Simulation summary

[r2SCAN+D3(BJ)] Ga2PSb, (11-20) film, about 8 Å thick, with Bi for the outermost Sb: ionization potential = 4.86 eV
[DFT-LDA] tetragonal GeMnSn (space group P4/nmm, tetragonal) (remark: not the ground state; doubtful: it includes the strain energy of another functional's geometry): formation energy = 0.17 eV/atom
[DFT (PBEsol)] A15 Ta, (001)-oriented surface, film thickness 8.5 Å: theoretical band gap E_g = 0.00 eV; vs experimental value: bulk Ta (Im-3m): band gap = 0 eV (a metal, no gap)
[PET-OMAD-S (machine-learned potential)] monoclinic MoReS2Se2 (space group C2/m, monoclinic), sheet, 1 ML (remark: doubtful: it includes the strain energy of another functional's geometry): formation energy = -0.55 eV/atom
[r2SCAN+D3(BJ)] trigonal SSeZr (space group P3m1, trigonal), neutral antisite sulfur on the selenium sublattice (site 1 of 3), relative to the pure elements, supercell of 36 atoms: defect formation energy = -0.48 eV
[PBEsol+D3(BJ)] γ-AlH3, (010)-oriented surface, film thickness 7.3 Å (remark: doubtful: the cells may differ in a second way, such as a distortion that only some of them made, so their differences needn't come from the stated change): electron affinity (EA) = 4.57 eV
[DFT (PBE)] TiNi2Al (space group Fm-3m), (110) surface, 8.3 Å film: mean distance to the closest neighbouring atom = 2.474 Å, slab thickness between the outermost nuclei = 6.335 Å, separation of the closest pair of atoms = 2.419 Å
[PET-OMAD-S (machine-learned potential)] trigonal As2Ga3Sb (space group P3m1, trigonal), (11-20)-oriented surface, film thickness 6.2 Å: E_surf = 0.57 J/m²
[DFT (PBE)] rhombohedral GeSi3 (space group R3m, rhombohedral), (11-20)-oriented surface, 7.8 Å thick hydrogen-passivated film: nucleus-to-nucleus film thickness excluding hydrogen atoms = 5.902 Å, closest contact distance among atoms other than hydrogen = 2.354 Å
[DFT (PBE)] hexagonal AsB (space group P63/mmc, hexagonal), sheet, N = 4 layers: work function = 4.85 eV
[DFT (PBE)] B31 MnP, (001)-oriented surface, film thickness 8.8 Å: mean distance to the closest neighbouring atom = 2.274 Å, slab thickness between the outermost nuclei = 8.019 Å, separation of the closest pair of atoms = 2.243 Å
[HSE06@PBE] MgSiSb2 (space group Pna21), (010) surface, 4.5 Å film: ionization potential = 5.39 eV